HSE06 hybrid DFT predicts that the (010) surface of Mg2ZnO3 (space group Cmmm) (6.4 Å film) has a calculated lowest direct bandgap of 4.361 eV.
r2SCAN meta-GGA predicts that Sc₅SbSe₄ (space group C2/m) has a density of states within about 0.4 eV of the Fermi energy of 0.569 states/eV per atom.
DFT (PBEsol) gives a (010) film of Pt₂MoSi₂Ge (about 9 Å thick (on the ordered crystal's own axes), with V for the outermost Si) a calculated band gap Eg of 0.0 eV.
DFT (PBEsol) gives MnMg₄STe₄ (space group I4̄) a cell parameter a of 9.829 angstrom, a lattice parameter c of 6.249 angstrom, a mass per unit volume of 3.822 g/cc, a mean nearest-neighbour distance of 2.573 angstrom and a minimum interatomic distance of 2.469 angstrom.
r2SCAN meta-GGA gives TaHf₂SSe₅ (space group Cm) (remark: doubtful: it includes the strain energy of another functional's geometry) a formation energy of -1.4 eV per atom.
HSE06 hybrid DFT gives W substituting for Fe (site 1 of 2) in FeSi2 (space group Cmce) (6.25% W) a calculated largest eigenvalue gap in the neighborhood of the Fermi level of 0.826 eV and a calculated E_LUMO − E_HOMO of 0.826 eV. In the lab, FeSi2 (β, Cmce) shows a band gap of 0.83 eV (single crystal, indirect, p-type, extrapolated to 0 K, exciton binding energy of 12.6 meV assumed, optical absorption).
r2SCAN meta-GGA gives a (11-20) film of intermetallic Sc₄Pt₂CuZn (about 9 Å thick ({110} on the underlying cubic axes)) a work function Φ of 3.7 eV.
DFT (PBEsol) gives intermetallic Sc₂ZrIn (space group I4/mmm) a V/N of 22 Å³/atom.
LAK predicts that intermetallic Sc₄Pd₄SnPb (space group P4/m) (remark: doubtful: it includes the strain energy of another functional's geometry) has a formation energy of -0.7 eV per atom.
r2SCAN meta-GGA gives CrRu5 (space group Cm) a V/N of 13 Å³/atom.
PET-MAD-S 1.6 (machine-learned potential) predicts that intermetallic RhGa₃ (space group P4₂/mnm) has a formation energy of -0.4 eV per atom. When RhGa3 (P42/mnm) is measured, the formation enthalpy is -179.6 kJ/mol (powder, high-temperature direct synthesis calorimetry).
r2SCAN meta-GGA predicts that Ga_{Sn} in Sn₂Nb₂O₇ (tin niobium oxide) (space group C2/m) (12.5% Ga) (remark: doubtful: it relaxed to a cell whose proportions differ from the given one's by over 8%) has a net spin magnetization integrated over the cell of 1 μB and a largest local spin magnetic moment μ_spin of 0.196 μB.